Calculations on Hf₂GaC (R3m) (at 6 GPa) with HSE yield a computed E_gap of 0.00 eV.
With MS1, we obtain for C₁₆H₁₁ClO (P1) a computed E_gap of 2.46 eV.
Calculations on BaCdAsF (P4/nmm) with HSE06@PBE yield a computed E_gap of 1.64 eV.
Calculations on CH₃Br (P2₁/c) (on the lattice of CH3Cl) with HSE06+D3(BJ) yield a computed E_gap of 5.76 eV.
Calculations on Cu₂InAlS₂Se₂ (P1) (at 1.5 GPa) with HSE yield a computed E_gap of 1.85 eV.
With evGW0@PBEsol, we obtain for PdTeO₃ (P2₁/m) (+2% biaxial strain in the (001) plane, other dimensions held) a computed E_gap of 1.88 eV.
Calculations on HfZrTaNbSn₂ (Ama2) with BLYP yield a computed E_gap of 0.00 eV.
Calculations on C₂H₁₂Ga₂N₂ (P2₁/c) (at 1.5 GPa) with TASK yield a computed E_gap of 6.44 eV.
Calculations on Ca₂Ni₄AgSb₃ (P4̄m2) (on the lattice of Ca2Pd4AgSb3) with PBEsol+DMFT yield a computed E_gap of 0.00 eV.
With HSE, we obtain for Sr₂PdLi (P4/mmm) a computed E_gap of 0.00 eV.
With HISS+SOC, we obtain for BaSrZr2O6 (R3m) a computed E_gap of 5.68 eV.
With r²SCAN, we obtain for BiNiO3 (R3m) (on the lattice of BiFeO3) a computed E_gap of 0.00 eV. As measured, unstrained BiNiO3 (triclinic distorted perovskite, P-1) has a band gap of 1.1 eV (powder, soft X-ray emission and absorption).
With HSE, we obtain for W₂TiMoS₈ (Pmm2) a computed E_gap of 0.00 eV.
With r²SCAN, we obtain for WCrOs (Imma) (on the lattice of WCrFe) a computed E_gap of 0.00 eV.
Calculations on C₇H₇NO₃Te (P1̄) with B3PW91 yield a computed E_gap of 2.99 eV.
Calculations on Mg₆SSeTe₄ (P3m1) (+1.12% shear strain between [0001] and [11-20]) with HSE yield a computed E_gap of 2.65 eV.